Computed values

tetragonal copper magnesium tin sulfide [P-42m, #111] by AMSET without the carriers' screening of phonons (r2SCAN's bands fitted to HSE06's, with spin-orbit coupling) → share of polar phonons in the pure crystal's scattering of electrons at 600 K 94 %, ratio of the best axis's peak power factor with electrons at 600 K by AMSET to the worst axis's at that doping 1.0, peak power factor with electrons at 600 K by AMSET along the best axis 14.0 μW/(cm K²), conductivity with 10¹⁹ electrons per cm³ at 600 K by AMSET 134 S/cm, mobility with 10¹⁹ electrons per cm³ at 600 K by AMSET 84 cm²/(V s)
tetragonal Hf4NiP [P4/mcc, #124] by DFT-r2SCAN → bulk modulus 147 GPa
Zn2GeSe4 [I-42m] by a model fitted to full electron-phonon transport (PBEsol, on bands fitted to HSE06's) → best power factor with electrons, as a mean over directions, by a model fitted to full matrix elements 5.6 μW/(cm K²)
monoclinic Na2ZrS3 [C2/m, #12] by r2SCAN+rVV10 → density 3.12 g/cm³, energy above competing phases -64 meV/atom, cohesive energy 4.64 eV/atom
Fe5B2 [Cmmm], (101) surface by r2SCAN+rVV10 → surface energy 2.89 J/m²
tephroite (dimanganese silicate) by r2SCAN+U → energy of formation -2.53 eV per atom [expt.: formation enthalpy -1730.5 kJ/mol (298 K)]
rhombohedral LiVF3 [R3c, #161] by r2SCAN+U → shear modulus 32 GPa, Young's modulus 84 GPa
tetragonal Nd2Cu2Hg [P4/mbm, #127] by rev-vdW-DF2 (remark: 4f levels left out) → calculated band gap 0.00 eV
tetragonal Zn3BeO4 [I-42m, #121], temperature: 300 by DFT-HSE06 → lattice thermal conductivity in its best direction at 300 K by the Boltzmann equation in HSE06 25.12 W/(m K), mean lattice thermal conductivity with one isotope of each element at 300 K by the Boltzmann equation in HSE06 26.47 W/(m K), share of the heat-carrying phonons' scattering that is by four-phonon collisions at 300 K by the Boltzmann equation in HSE06 5.3 %, free path beyond which half of the heat is carried at 300 K by the Boltzmann equation in HSE06 117.7 nm, lattice thermal conductivity along a at 300 K by the Boltzmann equation in HSE06 25.12 W/(m K), lattice thermal conductivity along b at 300 K by the Boltzmann equation in HSE06 25.12 W/(m K)
AgCdGaTe3 [I-42d] by DFT-HSE06 → calculated band gap 1.15 eV
rhombohedral BaSr2(PO4)2 [R-3m, #166] by r2SCAN, from the elastic constants → longitudinal sound speed of a polycrystal 5.59 km/s, shear sound speed of a polycrystal 3.04 km/s, Debye temperature from the elastic constants 422 K
rhombohedral Ca4Al2Si2O11 [R-3c, #167] by DFT-r2SCAN → bulk modulus 158 GPa
tetragonal Ba2MnZn2Sb2O2 [I4/mmm, #139], (116) slab by DFT-r2SCAN → surface energy 0.57 J/m²
monoclinic Cu2AlSe3 [Cc, #9] by DFT-HSE06 → volume 21.5 Å³ per atom
monoclinic HgZn2Se3 [Cc, #9], temperature: 300 by DFT-r2SCAN → lattice thermal conductivity along c at 300 K by the Boltzmann equation in r2SCAN 1.78 W/(m K)
K3AuTe [Cmcm] by DFT-r2SCAN → calculated band gap 2.03 eV
orthorhombic Fe5Ga3 [Cmmm, #65] by DFT-r2SCAN → bulk modulus 145 GPa
YAM (yttrium aluminium monoclinic) by Boltzmann equation in r2SCAN → share of the lattice thermal conductivity that is tunnelling between modes at 300 K by the Boltzmann equation in r2SCAN 32.28 %, mean width of the phonons, as a share of their frequency, at 300 K by the Boltzmann equation in r2SCAN 2.92 %
K2GeF6 [P63mc] by r2SCAN+rVV10 → energy of formation -3.04 eV per atom [expt.: K2GeF6 (P-3m1): formation enthalpy -2603 kJ/mol, or -2.998 eV/atom (298 K)]
monoclinic Ti2V3C4 [C2/m, #12] by DFT-r2SCAN → width of the hyperbolic range of photon energy 0.00 eV, chroma C* 4, lightness L* 75, redness a* 2, yellowness b* 3, least plasma energy over polarisations 2.78 eV
orthorhombic Sc2TeSe2 [Immm, #71] by derived from AMSET without the carriers' screening of phonons (r2SCAN's bands fitted to HSE06's, with spin-orbit coupling), and from the phonons' Boltzmann equation (r2SCAN+rVV10) → peak figure of merit with holes at 600 K for the lattice scaled from 300 K 0.113
rock-salt strontium monoxide by DFT-r2SCAN → lattice thermal conductivity along a at 300 K by the Boltzmann equation in r2SCAN 13.41 W/(m K), lattice thermal conductivity along b at 300 K by the Boltzmann equation in r2SCAN 13.41 W/(m K), lattice thermal conductivity along c at 300 K by the Boltzmann equation in r2SCAN 13.41 W/(m K), free path beyond which half of the heat is carried at 300 K by the Boltzmann equation in r2SCAN 100.4 nm, mean lattice thermal conductivity with one isotope of each element at 300 K by the Boltzmann equation in r2SCAN 13.46 W/(m K), share of the heat-carrying phonons' scattering that is by four-phonon collisions at 300 K by the Boltzmann equation in r2SCAN 12.0 % [expt.: thermal conductivity 10 W/(m K) (300 K), thermal conductivity 10 W/(m K) (ceramic, 298 K)]
Ti3Si [P42/n], (111) surface by DFT-PBEsol → surface energy 2.26 J/m²
SiTe [R-3m] by optB86b-vdW → energy of formation 0.04 eV per atom
monoclinic Si2TeSe [Pm, #6], wavelength: 633, thickness: 10 by DFT-PBEsol → mean absorption of a small sphere in water from 400 to 700 nm 11.6 μm² per μm³, mean absorption of a small sphere in water from 700 to 1350 nm 1.9 μm² per μm³, mean ε2 of the transitions between bands from 800 to 2500 nm 80.1
LaNbSi3 [P63/mmc] by r2SCAN, for the best-conducting or the mean polarisation (remark: above a zero of ε1 at 0.59 eV that is too damped to count) → energy of the lowest plasmon for the best-conducting or the mean polarisation 16.12 eV
tetragonal ScTiVO4 [P41, #76] by r2SCAN+U → largest atomic moment 2.13 μB, magnetisation 0.00 T, lead of parallel spins over the best other order -58 meV per magnetic atom
MnFe4Ga [P3m1] by DFT-r2SCAN → largest atomic moment 2.65 μB, magnetisation 2.00 T, size of the spin polarisation at Fermi level 4 %, lead of parallel spins over the best other order 40 meV per magnetic atom
tetragonal HfTe4 [P4/mcc, #124] by Boltzmann equation in the hybrid HSE06 → share of the lattice thermal conductivity that is tunnelling between modes in HSE06 at 300 K 1.93 %, mean width of the phonons, as a share of their frequency, in HSE06 at 300 K 1.1 %
tetragonal ErMn2Si2 [I4/mmm, #139] by DFT-r2SCAN → depth of absorption at 30.4 nm by TDDFT 17.3 nm, depth of absorption at 58.4 nm by TDDFT 25.9 nm, reflectance at 30.4 nm by TDDFT 1.03 %, reflectance at 58.4 nm by TDDFT 7.7 %
clinopyroxene CaMgGe2O6 by DFT-r2SCAN → volume 11.9 Å³ per atom
trigonal K4Hf5O12 [P-3m1, #164], (20-23) slab by DFT-r2SCAN → surface energy 1.13 J/m²